Computed values

## TaBiSrO₆ [P3̄1c]
r2SCAN results
bulk elastic modulus: 90 GPa

## PbGaO(BO3) [Pnma]
r2SCAN results
bulk elastic modulus: 78 GPa

## AuZnCuO₄ [Imma]
r2SCAN results
bulk elastic modulus: 85 GPa

## FeCu₂F₉ [P3̄m1]
r2SCAN+U results
bulk elastic modulus: 116 GPa

## In₄Pd₂YSr [Amm2]
r2SCAN results
bulk elastic modulus: 72 GPa

## C₁₄H₁₈O₂ [P1̄]
r2SCAN+rVV10 results
bulk elastic modulus: 12 GPa

## Al₃Ru₄Cr [I4/mmm]
r2SCAN results
bulk elastic modulus: 242 GPa

## GaMgSr₃ [Cmcm]
r2SCAN results
bulk elastic modulus: 21 GPa

## ZnRu₂Nb [Fm3̄m]
r2SCAN results
bulk elastic modulus: 236 GPa

## NiCo₃ [Pm3̄m]
r2SCAN results
bulk elastic modulus: 213 GPa

## SnAl₂Ca₅ [I4/mcm]
r2SCAN results
bulk elastic modulus: 31 GPa

## ScCoSn [Pnma]
r2SCAN results
bulk elastic modulus: 88 GPa

## RhCa₃O₆ [R3̄]
r2SCAN results
bulk elastic modulus: 113 GPa

## Cr₃InZn₂S₈ [R3̄m]
r2SCAN results
bulk elastic modulus: 89 GPa

## GdRu2P2 [I4/mmm]
r2SCAN results
bulk elastic modulus: 162 GPa

## BaTe₂O₆ [Cmcm]
r2SCAN results
bulk elastic modulus: 87 GPa
expt.: bulk modulus = 88 GPa (synchrotron X-ray diffraction in a diamond-anvil cell)

## Ga₆PdIrBa₂ [R3̄m]
r2SCAN results
bulk elastic modulus: 77 GPa

## Ga₂Ni₂ScLa [P3̄m1]
r2SCAN results
bulk elastic modulus: 93 GPa

## ZnAu₆Pd₅ [Cmmm]
r2SCAN results
bulk elastic modulus: 164 GPa

## Rh₁₉Ca₅P₁₂ [P6̄2m]
r2SCAN results
bulk elastic modulus: 185 GPa

## GaNiTa₄ [P4/mcc]
r2SCAN results
bulk elastic modulus: 214 GPa

## PdNiAg₂F₆ [P1̄]
r2SCAN+U results
bulk elastic modulus: 58 GPa

## Bi₂Ba₆PN [P2₁/c]
r2SCAN+rVV10 results
bulk elastic modulus: 33 GPa

## GaCu₂La [R3̄m]
r2SCAN results
bulk elastic modulus: 80 GPa